Crystal  Space group  System  Functional  Remark  Bulk modulus B<sub>0</sub> [GPa]  experimental value
N<sub>4</sub>PbSiZn<sub>2</sub>  Pm, No. 6  -  PET-OMAD-S (machine-learned potential)  -  131  -
LiRhSnZr  F-43m, No. 216  -  DFT (PBEsol)  -  138  -
AlHfIr  F-43m, No. 216  -  DFT (r2SCAN)  -  155  -
SiGeN2  Pmn21  -  DFT (PBEsol)  -  135  -
Cu<sub>2</sub>GeHgS<sub>2</sub>Se<sub>2</sub>  Fmm2, No. 42  -  PET-OMAD-S (machine-learned potential)  -  69  -
AlGa₂PBi₂  #119  -  DFT (LDA)  -  56  -
BiHf<sub>2</sub>NaO<sub>6</sub>  R3, No. 146  -  MACE-MPA-0 (machine-learned potential)  -  120  -
AlIn<sub>6</sub>P<sub>7</sub>  R3m, No. 160  -  DFT (PBEsol)  -  69  -
IrO<sub>4</sub>Ru  Cmmm, No. 65  1 + 1 superlattice  SevenNet-l3i5 (machine-learned potential)  -  255  -
SnHfSSe3  P3m1  -  PET-OMat-S+D3(BJ) (machine-learned potential)  -  38  -
PbSe<sub>6</sub>Sn<sub>2</sub>Ta<sub>3</sub>  P-62m, No. 189  -  hybrid DFT (HSE06)  -  62  -
AgAl<sub>6</sub>In<sub>2</sub>Zn  Amm2, No. 38  -  HSEsol  -  69  -
In2GaN2As  P3m1  -  DFT (PBEsol)  -  94  -
CoPtW<sub>2</sub>  Pmm2, No. 25  -  PET-OMat-S (machine-learned potential)  -  261  -
AlCNbZr  P6<sub>3</sub>mc, No. 186  -  MACE-MPA-0 (machine-learned potential)  -  142  -
GaIn<sub>3</sub>O<sub>8</sub>Zn<sub>2</sub>  R-3m, No. 166  -  PET-OMAD-S (machine-learned potential)  -  153  -
Fe<sub>4</sub>Pd<sub>5</sub>  I4/mmm, No. 139  -  MACE-MPA-0 (machine-learned potential)  doubtful: the cell is unstable against strain in DFT  162  -
CoNiSc<sub>2</sub>Zn<sub>2</sub>Zr<sub>2</sub>  I4mm, No. 107  -  PET-OMat-S (machine-learned potential)  -  97  -
Mg2PbGeN4  Pmn21  -  DFT (PBEsol)  -  130  -
SrBaTi2N4  P4mm  -  DFT (PBEsol)  -  120  -
K<sub>2</sub>S<sub>3</sub>SeTl<sub>2</sub>  Fmm2, No. 42  -  PET-OMAD-S (machine-learned potential)  -  23  -
Ni<sub>3</sub>PbSn<sub>2</sub>  R32, No. 155  -  DFT (PBEsol)  -  120  -
Ca2MgNBi  P4/mmm  -  DFT (PBEsol)  -  64  -
Al<sub>6</sub>InP<sub>4</sub>Sb<sub>3</sub>  Cm, No. 8  -  PET-OMat-S+D3(BJ) (machine-learned potential)  -  66  -
BeCdS<sub>4</sub>Zn<sub>2</sub>  I-42m, No. 121  -  PET-OMat-S (machine-learned potential)  -  70  -
ε-FeSi-type NiSi  -  -  PET-OMAD-S (machine-learned potential)  -  182  bulk modulus 161 GPa (powder, diamond anvil cell XRD at room temperature)
Sn6SiGe5  Cm  -  DFT (PBEsol)  doubtful: it relaxed to a cell whose proportions differ from the given one's by over 8%  54  -
N<sub>3</sub>Sc<sub>2</sub>Y  P-3m1, No. 164  -  PET-OMAD-S (machine-learned potential)  -  187  -
Rh3Pd2PtO6  C2/m  -  DFT (PBEsol)  -  212  -
CaPb<sub>2</sub>Te<sub>3</sub>  Immm, No. 71  -  DFT (PBEsol)  -  44  -
AlCa  Cmcm, No. 63  -  DFT (PBEsol)  -  37  -
Fe<sub>5</sub>Ga  Cmmm, No. 65  -  hybrid DFT (HSE06)  -  130  -